Simulation summary

We ran HSE06 hybrid DFT on InZn<sub>2</sub>LiO<sub>4</sub> (#7) and found that its computed band gap is 2.8 eV.

When fergusonite YNbO4 (C2/c) is calculated with HSE06 hybrid DFT, the computed band gap is 5.2 eV. When it is measured, the optical gap is 4.3 eV (luminescence excitation spectrum).

When BaHg2In6 (P4/mmm) is calculated with DFT (PBEsol), the computed band gap is 0.0 eV.

When Zn<sub>2</sub>Se<sub>4</sub>O<sub>9</sub> (#5) is calculated with HSE06 hybrid DFT, the computed band gap is 2.7 eV.

When Ti<sub>9</sub>Sr<sub>7</sub>P<sub>4</sub>O<sub>16</sub> (#107) is calculated with r2SCAN meta-GGA, the computed band gap is 0.0 eV.

We ran HSE06 hybrid DFT on Li10AuN3 (P-6m2) and found that its computed band gap is 0.8 eV.

We ran HSE06 hybrid DFT on Cs3Ge2Br9 (P3m1) and found that its computed band gap is 1.2 eV.

We ran HSE06 hybrid DFT on pseudowollastonite-type barium metagermanate (#15) and found that its computed band gap is 5.5 eV.

We ran HSE06 hybrid DFT on MoLaBO<sub>6</sub> (#4) and found that its computed band gap is 5.3 eV.

When rubidium diuranate (#14) is calculated with HSE06 hybrid DFT, the computed band gap is 3.6 eV.

We ran r2SCAN meta-GGA on NaW2O6 (I4/mmm) and found that its computed band gap is 0.0 eV.

We ran DD-r2SCANH on MgKP (#129) and found that its computed band gap is 3.2 eV.

When CuAlBr4 (P-42c) is calculated with HSE06 hybrid DFT, the computed band gap is 4.0 eV. As measured, CuAlBr4 (P-42c) has an optical gap of 4.39 eV (powder, diffuse reflectance onset).

We ran r2SCAN meta-GGA on Be<sub>3</sub>SrP<sub>3</sub> (#223) and found that its computed band gap is 0.0 eV.

We ran r2SCAN+rVV10 on Ga<sub>2</sub>CaAs<sub>2</sub> (#194) and found that its computed band gap is 0.3 eV.

We ran HSE06 hybrid DFT on NaHS·H<sub>2</sub>O (#12) and found that its computed band gap is 4.7 eV.

When Ti<sub>3</sub>Bi<sub>2</sub>Ca<sub>3</sub>O<sub>12</sub> (#230) is calculated with HSE06 hybrid DFT, the computed band gap is 3.9 eV.

We ran HSE06 hybrid DFT on Mg<sub>5</sub>CaSb<sub>4</sub> (#164) and found that its computed band gap is 0.8 eV.

When AlGaSb<sub>2</sub> (#156) is calculated with r2SCAN meta-GGA, the computed band gap is 0.5 eV.

When BeLi<sub>2</sub>O<sub>2</sub> (#60) is calculated with r2SCAN meta-GGA, the computed band gap is 6.9 eV.

When Sr<sub>4</sub>Sb<sub>2</sub>O (#107) is calculated with HSE06 hybrid DFT, the computed band gap is 1.6 eV.

When AlIn<sub>3</sub>O<sub>6</sub> (#146) is calculated with HSE06 hybrid DFT, the computed band gap is 3.4 eV.

We ran HSE06+D3 on InPS<sub>4</sub> (#82) and found that its computed band gap is 3.5 eV. As measured, InPS4 (I-4) has a band gap of 3.44 eV.

We ran r2SCAN meta-GGA on ZnKP (#187) and found that its computed band gap is 1.2 eV.